Simulation summary

TaWSe4 (C2/m, no. 12)
functional: r²SCAN+rVV10
calculated Eg: 0.00 eV

Sb2O3 (Pccn), +3% biaxial strain in the (001) plane
functional: MACE-MPA-0 (machine-learned potential)
strain-induced change in total energy: 5.365 meV per atom
average of the two in-plane principal stresses (tension taken as positive): 1.409 GPa

rock-salt CsF (Fm-3m, no. 225)
functional: PBEsol
remark: without LO-TO splitting
highest Γ-point phonon frequency: 119 cm^-1
observed: CsF (Fm-3m): highest zone-centre phonon 127 cm⁻¹ (film, far-infrared transmission)

HgCd2S2Se (P3m1, no. 156)
functional: r²SCAN+D3(BJ)
remark: doubtful: it includes the strain energy of another functional's geometry
E_form: -0.62 eV atom⁻¹